Simulation summary

| crystal | space group | case | functional | result | measured |
|---|---|---|---|---|---|
| AgAsS2 | R-3m | - | DFT (PBE) | ρ_calc 5.32 g/cc; formation energy with respect to competing phases 91 meV atom⁻¹; E_coh 2.94 eV atom⁻¹ | AgAsS2 (smithite, C2/c): density = 4.88 g/cm³ (directly measured on mineral) |
| Tl5S2Br | No. 140 | - | r2SCAN+rVV10 | magnetic moment 0.00 μB/atom | - |
| Cs3PtF | No. 167 | - | HSE06 hybrid DFT | calculated bandgap 2.33 eV | - |
| LiVCl3 | No. 194 | - | r2SCAN+U+rVV10 | cell volume per atom 28.9 Å^3/atom | - |
| LiMn4GaSe6 | No. 173 | - | HSE06 hybrid DFT | largest atom-resolved magnetic moment 4.39 Bohr magnetons; magnetisation μ0M 0.00 T; lowest energy among non-FM spin configurations, referenced to FM -60 meV per magnetic atom | - |
| Mg3B4O9 | No. 15 | - | PBE0 | magnetic moment 0.00 μB/atom | - |
| Rb2NaMnF6 | No. 139 | - | r2SCAN+U | ρ_calc 4.01 g/cc; formation energy with respect to competing phases -34 meV atom⁻¹ | - |
| Hf5NiSb3 | No. 193 | - | r2SCAN+rVV10 | cell volume per atom 19.7 Å^3/atom | - |
| Ac2NiTcO6 | P4/mmm | double counting: following, kelvin: 600 | PBEsol+DMFT at 600 K with no U on the anions, paramagnetic | paramagnetic DMFT band gap 0.0 eV; largest long-time local moment (z component, paramagnetic DMFT) 1.8 Bohr magnetons; largest instantaneous local magnetic moment along one axis from DMFT 2.27 Bohr magnetons | - |
| Co6PdPt | No. 51 | - | r2SCAN meta-GGA | ρ_calc 11.38 g/cc; formation energy with respect to competing phases 11 meV atom⁻¹; E_coh 4.82 eV atom⁻¹; total DOS at the Fermi energy 0.45 per eV per atom | - |
| Cs3CrF5 | No. 123 | - | r2SCAN+U | cell volume per atom 25.5 Å^3/atom | - |
| scandium selenite (Sc2(SeO3)3) | No. 176 | - | HSE06 hybrid DFT | calculated bandgap 5.78 eV | - |
| Cs3Zr2Cl9 | No. 194 | - | r2SCAN+rVV10 | ρ_calc 3.61 g/cc; formation energy with respect to competing phases 10 meV atom⁻¹; E_coh 4.18 eV atom⁻¹ | - |
| Ti4Nb13 | No. 87 | - | r2SCAN meta-GGA | ρ_calc 7.68 g/cc; formation energy with respect to competing phases 26 meV atom⁻¹; E_coh 5.99 eV atom⁻¹; total DOS at the Fermi energy 1.38 per eV per atom | - |
| Gd2Ir11B7 | No. 6 | - | r2SCAN meta-GGA | cell volume per atom 12.8 Å^3/atom | - |
| Li9Sn2Si | No. 6 | - | the RPA on formation and cohesion (on PBEsol's orbitals) | E_coh (RPA) 2.34 eV atom⁻¹ | - |
| rhombohedral YOF | R-3m | - | G₀W₀@r2SCAN, before the exciton | calculated G0W0 band gap without excitonic effects 7.61 eV | - |
| NaFeF4 | P21212 | - | r2SCAN+U | ρ_calc 3.42 g/cc; formation energy with respect to competing phases 28 meV atom⁻¹ | NaFeF4 (NaNbO2F2 type, P21/c): density = 3.28 g/cm³ (single crystal, measured density) |
| K2Zr(BO3)2 | No. 166 | - | r2SCAN meta-GGA | magnetic moment 0.00 μB/atom | - |
| LiTl2RhCl6 | No. 164 | - | r2SCAN+rVV10 | ρ_calc 5.13 g/cc; formation energy with respect to competing phases -7 meV atom⁻¹; E_coh 3.32 eV atom⁻¹ | - |
| NaPS3 | No. 20 | - | r2SCAN meta-GGA | E_form -0.69 eV atom⁻¹ | - |
| NaBaAsO4 | P3m1 | - | DD-r2SCANH with spin-orbit coupling | calculated bandgap 7.58 eV | - |
| perovskite BaUS3 | - | - | DFT (PBE) | ρ_calc 5.55 g/cc; formation energy with respect to competing phases -3 meV atom⁻¹; E_coh 5.22 eV atom⁻¹; total DOS at the Fermi energy 0.97 per eV per atom | density = 5.6 g/cm³ (GdFeO3 type, X-ray density, X-ray powder diffraction) |
| yttrium sulfide (Y2S3) | No. 62 | - | HSE06 hybrid DFT | calculated Eg (direct) 1.42 eV; ρ_calc 4.24 g/cc; formation energy with respect to competing phases 26 meV atom⁻¹ | Y2S3 (monoclinic, P21/m): band gap = 2.58 eV; Y2S3 (δ, P21/m): density = 3.87 g/cm³ |
| PbFe4SbO8 | No. 1 | - | r2SCAN meta-GGA | ρ_calc 6.03 g/cc; formation energy with respect to competing phases 222 meV atom⁻¹; E_coh 4.67 eV atom⁻¹ | - |
| strontium yttrium tantalate (Sr2YTaO6) | No. 148 | - | r2SCANh | calculated Eg (direct) 5.35 eV; ρ_calc 6.38 g/cc; formation energy with respect to competing phases 10 meV atom⁻¹ | Sr2YTaO6 (P21/c): optical gap = 4.7 eV (at room temperature, from the onset of optical absorption) |
| CrWO3F3 | No. 1 | - | r2SCAN+U | bulk elastic modulus 33 GPa | - |
| HgMoTe | No. 69 | - | r2SCAN+rVV10 | E_form -0.16 eV atom⁻¹ | - |
| BaMn4GeAs2 | No. 123 | - | r2SCAN meta-GGA | largest atom-resolved magnetic moment 3.95 Bohr magnetons; magnetisation μ0M 0.00 T; lowest energy among non-FM spin configurations, referenced to FM -304 meV per magnetic atom | - |
| MgPd3H | No. 221 | - | r2SCAN meta-GGA | cell volume per atom 12.7 Å^3/atom | - |
| TaMoBe4 | No. 164 | - | r2SCAN meta-GGA | cell volume per atom 10.9 Å^3/atom | - |
| CaHg3 | No. 221 | no spin | r2SCAN meta-GGA | ρ_calc 10.66 g/cc; total DOS at the Fermi energy 0.48 per eV per atom | - |